Computed values

PET-OMat-S (machine-learned potential) predicts that tetragonal Fe-Ir-Ni compound FeIrNi6 (P4/mmm, tetragonal) has a volume of 11.5 A^3/atom.

WC gives Nb2MoO8 (Cmm2) a volume of 13.9 A^3/atom.

r²SCAN predicts that monoclinic Hf-Fe compound Hf5Fe (C2/m, monoclinic) has a volume of 19.9 A^3/atom.

r²SCAN predicts that monoclinic K3Rb3H4F2 (C2, monoclinic) has a volume of 23.1 A^3/atom.

HSE12s predicts that MgCuSTe (P4/mmm) (at 4.5 GPa) has a volume of 18.8 A^3/atom.

GGA-PBEsol predicts that monoclinic Pt-Fe-Ni compound PtFe4Ni3 (C2, monoclinic) (uniaxial strain ∥ [100]: +1.5%) has a volume of 11.6 A^3/atom.

r2SCAN+rVV10 gives rhombohedral tin bismuth niobium oxide (Sn2BiNbO6) (R3, rhombohedral) (uniaxial strain ∥ [11-20]: +4.5%) a volume of 17.6 A^3/atom.

GGA-PBEsol predicts that monoclinic Si7C (Pm, monoclinic) has a volume of 17.2 A^3/atom.

r²SCAN predicts that tetragonal scandium indium gallium nitride (Sc4In2GaN7) (I4mm, tetragonal) has a volume of 11.6 A^3/atom.

GGA-PBEsol gives orthorhombic lead titanium tin oxide (PbTi2SnO6) (Amm2, orthorhombic) (uniaxial strain ∥ [100]: -1%) a volume of 13.1 A^3/atom.

r²SCAN gives Zr2PtRu3Si4 (P-4m2) a volume of 15.7 A^3/atom.

r²SCAN predicts that monoclinic Au-Ag compound Au8Ag3 (C2/m, monoclinic) (biaxial ε∥ = -1.5%, (001) plane) has a volume of 17.3 A^3/atom.

r²SCAN gives tetragonal strontium lutetium ruthenium oxide (Sr2LuRuO6) (P4/mmm, tetragonal) (remark: not the ground state) a volume of 13.8 A^3/atom. In the lab, Sr2LuRuO6 (P21/c) shows a volume of 13.36 Å³/atom (diffraction).

PET-OMat-S (machine-learned potential) gives monoclinic AgCuHgGeSe4 (C2, monoclinic) a volume of 25.7 A^3/atom.

GGA-PBEsol gives VReFe4 (F-43m) (+1% biaxial strain in the (001) plane) a volume of 11.4 A^3/atom.

SevenNet-l3i5 (machine-learned potential) predicts that rhombohedral rubidium ruthenium oxide (RbRuO3) (R-3m, rhombohedral) has a volume of 15.8 A^3/atom.

r²SCAN predicts that BaSrZn2Sn2 (P-3m1) has a volume of 29.9 A^3/atom.

r2SCAN+D3(BJ) gives SnSeHBr (R3m) a volume of 19.9 A^3/atom.

r²SCAN gives tetragonal V-Mn-Mo compound V4MnMo3 (P4/mmm, tetragonal) (ordered, space group P4/mmm, 50% unlike pairs) a volume of 13.7 A^3/atom.

GGA-PBEsol predicts that rhombohedral potassium scandium indium bromide (KScIn2Br6) (R3, rhombohedral) (under an applied pressure of 6 GPa) has a volume of 26.4 A^3/atom.

GGA-PBEsol predicts that tetragonal zirconium molybdenum nitride (Zr4MoN4) (I4/m, tetragonal) has a volume of 12.5 A^3/atom.

GGA-PBEsol predicts that tetragonal lanthanum iron silicide (LaFeSi3) (I4mm, tetragonal) (uniaxial strain ∥ [110]: -3%) has a volume of 16.4 A^3/atom.

rVV10 predicts that monoclinic CI2OS (P2_1/c, monoclinic) has a volume of 28.2 A^3/atom.

SevenNet-l3i5+D3(BJ) (machine-learned potential) gives CIF3 (Cmc21) a volume of 20.5 A^3/atom.